Computed values

- UHfTa2C4 (P63/mmc, #194): GGA-PBE mean atomic volume 12 Å³/atom
- matlockite (PbClF) (P4/nmm): PBE0 mean atomic volume 21 Å³/atom [measured: volume = 20.40 Å³/atom (diffraction)]
- CoMn2F6 (P-31m, #162), element: Mn: PBEsol+U+V (U and V by linear response) maximum local magnetic moment (PBEsol+U+V) 4.24 μB
- Cs3Ta2Te6 (Cm, #8): r²SCAN enthalpy of formation -0.8 eV atom⁻¹
- Co2TeO6 (P42/mnm, #136), element: Co: r2SCAN+U+V (U and V by linear response) highest r2SCAN+U+V on-site magnetic moment 0.00 μB
- Cs3AuCl2 (P4/mmm, #123): r²SCAN net spin moment 0.0 μB/atom
- SrMgGe (Pnma, #62): GGA-PBE net spin moment 0.0 μB/atom
- cobalt oxyfluoride (Pca21, #29): r2SCAN+rVV10 net spin moment 0.0 μB/atom
- NaLiCo3S4 (P3m1): r2SCAN+rVV10 D_calc 3.52 g/cm^3, signed distance to the hull of all other phases (positive above) 39 meV/atom, atomisation energy per atom 4.10 eV atom⁻¹
- Au7P10I (P-62m, #189): r²SCAN mean atomic volume 21 Å³/atom [measured: volume = 20.36 Å³/atom (diffraction)]
- platinum monoboride (P-6m2, #187): GGA-PBE calculated band gap 0.0 eV
- ZnCrMoS4 (Imm2): r²SCAN mean atomic volume 18 Å³/atom
- Li2GdGaS4 (I-42m, #121): r²SCAN D_calc 4.05 g/cm^3, signed distance to the hull of all other phases (positive above) 90 meV/atom, atomisation energy per atom 4.27 eV atom⁻¹
- AlSbF6 (R-3, #148): r²SCAN shear modulus 24 GPa, modulus of elasticity in tension 53 GPa
- KBeP (P4/nmm): r2SCAN+rVV10 enthalpy of formation -0.5 eV atom⁻¹
- Li3MnCuP2 (P4/nmm, #129): r²SCAN enthalpy of formation -0.6 eV atom⁻¹
- Y2NiRh (Fm-3m, #225): r²SCAN shear modulus 37 GPa, modulus of elasticity in tension 100 GPa
- BaNiC2 (I-4m2, #119): HSE calculated band gap 1.1 eV
- CsCuTe4 (P21/c, #14): HSE calculated direct band gap 1.10 eV
- Cs2KCu3F12 (C2/m): r²SCAN net spin moment 0.0 μB/atom
- Ru2TiIn (Fm-3m, #225): r²SCAN D_calc 9.83 g/cm^3, signed distance to the hull of all other phases (positive above) 71 meV/atom, atomisation energy per atom 5.35 eV atom⁻¹, Fermi-level density of states 0.94 per eV per atom
- U2Si (C2/m, #12), temperature: 1200: PET-OMat, by classical dynamics at 300 K linear thermal expansivity at 300 K by molecular dynamics using a universal machine-learned force field 7.5 10⁻⁶/K
- SnI2F2 (R3, #146): r2SCAN+rVV10 calculated band gap 0.8 eV
- KCoO2 (P3121, #152): r2SCAN linear response, mean field mean-field Néel temperature T_N from linear-response theory 899 K